Formula & Symmetry & Case & Method & Result & experimental value \\
\hline
Ti2VCN2 & I4/mmm & - & vdW-DF-C09 & density of states within about 0.2 eV of the Fermi energy 0.395 states/eV per atom & - \\
Ta3TiC2 & P3m1 & - & DFT (PBEsol) & density of states within about 0.2 eV of the Fermi energy 0.593 states/eV per atom; direction-averaged ωp 3.228 eV; Drude plasma frequency for light polarized in the basal plane 3.234 eV; Drude ħω_p (c-axis component) 3.215 eV; directionally averaged resistivity–mean free path product 13.91 10⁻¹⁶ Ω m²; resistivity–mean free path product in the basal plane 14.24 10⁻¹⁶ Ω m² & - \\
Ag2CuTi & P3m1 & - & revPBE & density of states within about 0.2 eV of the Fermi energy 0.560 states/eV per atom; mean carrier speed at the Fermi energy 4.506 10⁵ m/s & - \\
HfTiN & Pmn21 & - & BLYP & density of states within about 0.2 eV of the Fermi energy 0.507 states/eV per atom & - \\
fluorite-type cobalt disilicide & Fm-3m & pressurized to 20 GPa & r2SCAN meta-GGA & density of states within about 0.2 eV of the Fermi energy 0.294 states/eV per atom; mean carrier speed at the Fermi energy 8.327 10⁵ m/s; direction-averaged ωp 6.921 eV; directionally averaged resistivity–mean free path product 8.848 10⁻¹⁶ Ω m² & CoSi2 (Fm-3m) at ambient pressure: plasma energy 5.8 eV (optical) \\
BeNi & Pm-3m & - & MS2 & density of states within about 0.2 eV of the Fermi energy 0.438 states/eV per atom; mean carrier speed at the Fermi energy 4.455 10⁵ m/s & - \\
PtCoO2 & R-3m & - & DFT (PBE) & density of states within about 0.2 eV of the Fermi energy 0.152 states/eV per atom; mean carrier speed at the Fermi energy 6.753 10⁵ m/s & - \\
Cu2TlS2 & I4/mmm & - & SCAN & density of states within about 0.2 eV of the Fermi energy 0.521 states/eV per atom & - \\
L12 TiRh3 & - & - & DFT (PBEsol) & density of states within about 0.2 eV of the Fermi energy 0.868 states/eV per atom; mean carrier speed at the Fermi energy 4.206 10⁵ m/s; direction-averaged ωp 6.122 eV; directionally averaged resistivity–mean free path product 6.926 10⁻¹⁶ Ω m² & - \\
K & Fm-3m & - & DFT (PBEsol) & density of states within about 0.2 eV of the Fermi energy 0.758 states/eV per atom; mean carrier speed at the Fermi energy 8.097 10⁵ m/s; GH 1.30 GPa; Young's modulus (Voigt–Reuss–Hill average) 3.50 GPa; stiffness matrix element C11 4.24 GPa; stiffness matrix element C12 3.48 GPa & K (Im-3m): Young's modulus 3.4 GPa; K (phase not stated): shear modulus 1.3 GPa (90 K, low reliability) \\
AuCu3-type LaBi3 & - & - & DFT (PBEsol) & density of states within about 0.2 eV of the Fermi energy 0.561 states/eV per atom & - \\
NiS & P63/mmc & on the lattice of NiSe & DFT (PBEsol) & density of states within about 0.2 eV of the Fermi energy 0.838 states/eV per atom; mean carrier speed at the Fermi energy 3.163 10⁵ m/s; largest local magnetic moment (spin contribution) 0.000 μ_B; direction-averaged ωp 4.757 eV; Drude plasma frequency for light polarized in the basal plane 4.153 eV; Drude ħω_p (c-axis component) 5.778 eV & unstrained NiS (P63/mmc): ordered moment 1.45 μB (powder, for Ni, 4.2 K, neutron diffraction) \\